{"formula": "zinc-blende gallium monoarsenide", "case": "-3% [001] uniaxial strain", "xc": "WC", "volume per atom [Å³/atom]": 22.9, "measured": "unstrained GaAs (F-43m): volume 22.59 Å³/atom (diffraction)"}
{"formula": "Ag3Zn3Sn2", "sg": "#25", "case": "shear strain of +1.12% between the [010] and [001] directions", "xc": "PBE", "mean NN distance [Å]": 2.832, "shortest Ag nearest-neighbour distance [Å]": 2.744, "longest Ag bond length in the first coordination shell [Å]": 3.346}
{"formula": "Mg4SnSiO8", "sg": "#216", "xc": "PBE", "calculated direct gap Eg,dir [eV]": 3.035}
{"formula": "IrSnO4", "sg": "Cmmm", "xc": "PBE", "a-axis lattice constant [Å]": 6.638, "unit-cell parameter b [Å]": 6.662, "lattice parameter c [Å]": 3.231, "density ρ [g cm⁻³]": 8.715, "mean NN distance [Å]": 2.025, "shortest Ir nearest-neighbour distance [Å]": 2.010}
{"formula": "TiNbN2", "sg": "#123", "xc": "LDA", "volume per atom [Å³/atom]": 9.8}
{"formula": "Au3Bi2", "sg": "#164", "xc": "PET-OMAD-S (machine-learned potential)", "remark": "doubtful: it relaxed to a cell whose proportions differ from the given one's by over 8%", "elastic constant C11 [GPa]": 100.9, "elastic constant C12 [GPa]": 94.70, "elastic constant C13 [GPa]": 71.94, "elastic constant C33 [GPa]": 92.65, "elastic constant C44 [GPa]": 15.77}
{"formula": "Cs2Zn3GeAs4", "sg": "#21", "xc": "PBEsol", "volume per atom [Å³/atom]": 25.2}
{"formula": "NaLi5P2", "sg": "P3m1", "case": "+1% biaxial strain in the (0001) plane", "xc": "HSE06@PBE", "calculated bandgap energy [eV]": 1.61}
{"formula": "Li3Fe3TeO8", "sg": "R-3m", "case": "-0.8% uniaxial strain along [0001]", "xc": "r²SCAN+rVV10", "net spin moment [μ_B/atom]": 0.87}
{"formula": "h-boron nitride", "sg": "#194", "case": "uniaxial strain ∥ [0001]: +3%, transverse dimensions constant", "xc": "rev-vdW-DF2", "calculated bandgap energy [eV]": 3.64, "measured": "unstrained BN (hexagonal, P63/mmc): band gap 5.95 eV"}
{"formula": "TaPtSe2Te2", "sg": "#10", "xc": "PET-OMat-S (machine-learned potential)", "remark": "doubtful: it includes the strain energy of another functional's geometry", "formation energy from the elements [eV per atom]": -0.38}
{"formula": "HfSiO4 (hafnium(IV) silicate)", "sg": "#65", "case": "(001) in-plane biaxial strain of -3%", "xc": "PBE0@PBE", "calculated direct gap Eg,dir [eV]": 4.678}
{"formula": "WMoSi4", "sg": "#3", "case": "(100) in-plane biaxial strain of +0.5%", "xc": "PBE0", "remark": "doubtful: the step to a band edge, which was taken from another method's bands, may not hold here", "calculated direct gap Eg,dir [eV]": 1.726}
{"formula": "Be3HgO4", "sg": "#121", "xc": "PBE", "density ρ [g cm⁻³]": 6.572, "mean NN distance [Å]": 1.766, "a-axis lattice constant [Å]": 4.283, "lattice parameter c [Å]": 8.034, "average Hg-site bond length (4 nearest neighbors) [Å]": 2.171}
{"formula": "Hf2Ti6CN3", "sg": "C2/m", "xc": "PBEsol", "density of states within about 0.4 eV of the Fermi energy [states/eV per atom]": 0.529}
{"formula": "CSi9", "sg": "#82", "xc": "GFN1-xTB (tight binding)", "remark": "without LO-TO splitting", "highest-frequency Γ mode without LO–TO splitting [cm⁻¹]": 522}
{"formula": "CsCl-type YAu", "xc": "PBEsol", "density of states within about 0.2 eV of the Fermi energy [states/eV per atom]": 0.605, "average Fermi velocity [10⁵ m/s]": 6.042, "isotropic shear modulus μ (Hill approximation) [GPa]": 35.52, "E_Hill [GPa]": 94.83, "elastic constant C11 [GPa]": 138.8, "elastic constant C12 [GPa]": 74.02}
{"formula": "Ta5NbN6", "sg": "#8", "case": "+2% [100] uniaxial strain", "xc": "r2SCAN", "volume per atom [Å³/atom]": 11.5}
{"formula": "HfZrO3Te", "case": "sheet, +1% uniaxial strain along a shortest lattice vector", "xc": "PBEsol", "remark": "doubtful", "electron affinity [eV]": 4.17}
{"formula": "Sn4S7Se", "sg": "#160", "xc": "revTPSS", "remark": "doubtful", "directional harmonic mean hole mass ⟨1/mh*⟩⁻¹ [m_0]": 0.992}
{"formula": "Eu2Zn5Al", "sg": "#63", "xc": "PBE+U", "net spin moment [μ_B/atom]": 1.83}
{"formula": "Sb2Te3 (antimony tritelluride)", "sg": "#166", "case": "(0001) in-plane biaxial strain of -1%", "xc": "PBE+D3(BJ)", "remark": "without LO-TO splitting", "highest-frequency Γ mode without LO–TO splitting [cm⁻¹]": 172, "measured": "unstrained Sb2Te3 (R-3m): highest zone-centre phonon 166.4 cm⁻¹ (Raman)"}
{"formula": "Fe6PtAu", "sg": "P4/mmm", "xc": "r2SCAN", "density of states within about 0.2 eV of the Fermi energy [states/eV per atom]": 0.954, "spin polarisation in the vicinity of the Fermi level [%]": -72.75, "maximum local spin moment [Bohr magnetons]": 2.978}
{"formula": "TiTaAl2", "sg": "#47", "case": "P = 3 GPa", "xc": "SevenNet-0 (machine-learned potential)", "remark": "without LO-TO splitting", "highest-frequency Γ mode without LO–TO splitting [cm⁻¹]": 311}